FeOCl (Pca21, no. 29) / HSE06 hybrid DFT / calculated E_gap: 3.41 eV; vs expt.: FeOCl (Pmmn): band gap 1.9 eV
BaSr2RhO5 (Immm) / r2SCAN meta-GGA / magnetic moment: 0.00 μB/atom
Cs2KCdCl5 (Ima2) / r2SCAN+rVV10 / calculated E_g (direct): 3.67 eV
FeSbO3 (R3m) / r2SCAN+U / magnetic moment: 0.00 μB/atom
NiV3S6 (P1) / r2SCAN meta-GGA / mean atomic volume: 16.7 Å³/atom
Ce2Mg15Ni2 (Cmmm, no. 65) / r2SCAN meta-GGA / largest site-resolved magnetic moment: 0.87 μ_B / magnetisation μ_0M: 0.06 T / absolute spin polarisation at the Fermi level: 25 % / FM stabilisation energy against the most favourable competing order: -1 meV per magnetic atom
LaIr2B2 (Fddd, no. 70) / r2SCAN meta-GGA / B-p PDOS at E_F: 0.070 per eV per atom of any kind
Co2NiAl2 (I4/mmm, no. 139) / r2SCAN meta-GGA / mass per unit volume: 6.57 g/cm³ / decomposition energy (negative if stable): 61 meV per atom / atomisation energy per atom: 4.69 eV per atom / density of states at the Fermi level: 0.71 per eV per atom
LaGdCoAlO6 (Pc, no. 7) / r2SCAN+U / largest site-resolved magnetic moment: 6.87 μ_B / magnetisation μ_0M: 0.00 T / FM stabilisation energy against the most favourable competing order: -1 meV per magnetic atom
Ca7MgN (F-43m, no. 216) / r2SCAN+rVV10 / mass per unit volume: 1.79 g/cm³ / atomisation energy per atom: 2.74 eV per atom
KCaAs (P63/mmc) / optB86b-vdW / magnetic moment: 0.00 μB/atom
SrMnSn (P4/nmm, no. 129) / r2SCAN meta-GGA / calculated E_g (direct): 0.13 eV
Ag2OsNbO6 (C2, no. 5) / r2SCAN meta-GGA / mass per unit volume: 7.17 g/cm³ / decomposition energy (negative if stable): 76 meV per atom / atomisation energy per atom: 5.14 eV per atom
La2ScP2 (P4/nmm) / r2SCAN meta-GGA / magnetic moment: 0.00 μB/atom
PdTa2Se6 (C2/m, no. 12) / DFT (PBE) / mean atomic volume: 25.8 Å³/atom
chalcopyrite AgAlS2 (I-42d) / r2SCANh / calculated E_gap: 3.18 eV; vs expt.: band gap 3.13 eV (single crystal, room-temperature gap)